Computed values

formula  space group  case  method  remark  result  lab value
InAs with 47% GaAs, doped with 10^18.7 cm⁻³ Zn, grown at 900 °C with anion share 0.6 and 10^−1 bar of hydrogen, annealed at 400 °C  -  -  HSE (33% exact exchange) defect and phase energies with PBEsol corrections in mass action  -  common logarithm of the solubility per cubic centimeter 20.14; supersaturation Δμ -0.625 eV  -
NV⁻ in diamond with side Ge+Ge+Ge at (−2, +2, +2)% strain  -  -  Ours   (PBE, 216 sites)  -  fine-structure parameter D 2802 MHz; ¹³C anisotropic hyperfine parameter b (C1 site) 22.9 MHz  -
MgNi2  Fd-3m  -  DFT-r2SCAN  -  total magnetic moment per atom 0.19 μB per atom  -
Ir3Au/Ru(0001) at −1% strain, 170 °C, 10000 Pa  -  -  Ours   (PBE)  -  minimum site-exchange energy with the second layer 0.07 eV; O + H reaction barrier 1.17 eV; base-10 logarithm of the cleaning time in seconds -0.50  -
stannous chloride  P4/nmm  -  HSE06+D3  -  calculated E<sub>gap</sub> 3.62 eV  SnCl2 (Pnma): band gap = 3.9 eV
ZrCuAs<sub>2</sub>  P4/nmm  -  DFT-PBE  -  volume per atom 17.2 Å^3/atom  -
Cs3AlTe3  P21/c  Sb on Te's site  r2SCAN+rVV10, against HSE06's band edges  -  depth of the defect's deepest level from the nearer band edge 1.33 eV; donor transition level below the conduction band minimum 2.42 eV; dopant acceptor ionisation energy from the valence-band edge 1.33 eV  -
CdI2-type iron(II) bromide  P-3m1  -  r2SCAN+rVV10  -  volume per atom 24.9 Å^3/atom  volume = 25.63 Å³/atom (293 K, diffraction)
TlCuSc2Se4  R3m  -  r2SCANh  -  total magnetic moment per atom 0.00 μB per atom  -
Hf<sub>3</sub>VGeBi  P4/nmm  (001) slab  r2SCAN+rVV10  -  WF 4.54 eV  -
InP: InP with 1 Mg, 1 P and 1 Zn added, and 2 In removed, in charge state −1, structure f054fe  -  -  DFT-r2SCAN  -  energy change from the start -2.33 eV  -
KMoO<sub>2</sub>(PO<sub>4</sub>)  Fddd  -  DFT-r2SCAN  -  self-trapping energy E<sub>ST</sub> for electrons 0.87 eV; energy of the self-trapped electron level below the conduction band edge 1.93 eV; energy level below the CBM of an electron self-trapped on Mo 1.93 eV  -
Si: the Si(001) surface with 1 Cl and 2 F added, and 1 Si removed, structure 3860be  -  -  Ours   (PBEsol)  -  energy change from the start -0.28 eV  -
Nb3S7  P-6  -  DFT-PBE  -  total magnetic moment per atom 0.00 μB per atom  -
Ni3Ga/Ni(111), 50 °C  -  -  VASP (RPBE)  -  minimum site-exchange energy with the second layer 0.48 eV; ΔE for CO adsorption -1.44 eV; vibrational frequency of the C–O stretch of CO on the atop site 2047 cm^-1; coverage of CO 0.50 ML  -
PaAl<sub>4</sub>  Cmmm  -  DFT-r2SCAN  the magnetic order is undecided  maximum on-site magnetic moment 0.38 Bohr magnetons; magnetisation μ<sub>0M</sub> 0.00 T; absolute spin polarisation at the Fermi level 0.0 %; FM stabilisation energy against the most favourable competing order -0.4 meV per magnetic atom  -
10^19.5 cm⁻³ Al-doped 4H-SiC from growth at 1600 °C and anion share 1  -  -  Ours   (r2SCAN)  -  log10 of the hole concentration in cm⁻³ 18.75; log₁₀ of the concentration of compensating charges in cm⁻³ 13.52; common logarithm of the solubility per cubic centimeter 20.07; supersaturation Δμ -0.411 eV  -
tetradymite-type Hf2PTe2  R-3m  -  DFT-r2SCAN  -  density 8.32 g/cc; energy relative to the most stable decomposition products -1 meV atom⁻¹; cohesive energy 5.30 eV/atom; N(E<sub>F</sub>) 0.29 per eV per atom  -
monoclinic HfO<sub>2</sub> supercell with 1 extra Cu, 1 extra F, 1 extra H and 1 missing O (total charge +1, model 091560)  -  -  Ours   (PBEsol)  -  energy change from the start -1.80 eV  -
Hf<sub>2</sub>IrPt<sub>4</sub>Au  P-62m  (21-30) slab  DFT-r2SCAN  -  E<sub>surf</sub> 2.01 J/m²  -
AcNpO<sub>4</sub>  C2/m  -  DFT-r2SCAN  -  calculated min. direct gap 0.85 eV  -
AuAcO<sub>2</sub>  R-3m  -  r2SCAN+rVV10  -  total magnetic moment per atom 0.00 μB per atom  -
K<sub>3</sub>CuO<sub>2</sub>  I4/mmm  -  r2SCAN+rVV10  -  enthalpy of formation -1.18 eV/atom  -
Cd<sub>3</sub>Br<sub>2</sub>  P-3m1  -  DFT-r2SCAN  -  ion-clamped dielectric constant (r²SCAN) 6.18  -
U<sub>2</sub>Pt<sub>2</sub>In  P4/mbm  -  DFT-r2SCAN  -  total magnetic moment per atom 0.00 μB per atom  -
SnO:Na ([Na] = 10^17 cm⁻³, growth temperature 400 °C, anion share 1)  -  -  Ours   (r2SCAN)  -  log10 of the hole concentration in cm⁻³ 19.35; acceptor level above the valence band maximum 0.0606 eV; common logarithm of the solubility per cubic centimeter 19.53; supersaturation Δμ -0.387 eV  -
petříčekite (copper diselenide)  -  -  DFT-r2SCAN  -  total magnetic moment per atom 0.00 μB per atom  -
tetragonal silicon disulfide  I-42d  -  DFT-r2SCAN  -  density 2.28 g/cc; energy relative to the most stable decomposition products 22 meV atom⁻¹; cohesive energy 4.26 eV/atom  SiS2 (Ibam): cohesive energy = 4.21 eV per atom (heats of formation); SiS2 (orthorhombic, Ibam): density = 2.04 g/cm³
Ba<sub>11</sub>Te<sub>3</sub>Se<sub>6</sub>F<sub>4</sub>  R-3m  -  r2SCAN+rVV10  -  enthalpy of formation -2.75 eV/atom  -
KNiAs  Pnma  -  DFT-r2SCAN  -  volume per atom 25.2 Å^3/atom  -
Th3Rh  Pnma  (110) surface  DFT-r2SCAN  -  WF 3.32 eV  -
NaGa<sub>4</sub>  I4/mmm  -  DFT-r2SCAN  -  density 5.12 g/cc; energy relative to the most stable decomposition products -33 meV atom⁻¹; cohesive energy 2.67 eV/atom; N(E<sub>F</sub>) 0.18 per eV per atom  -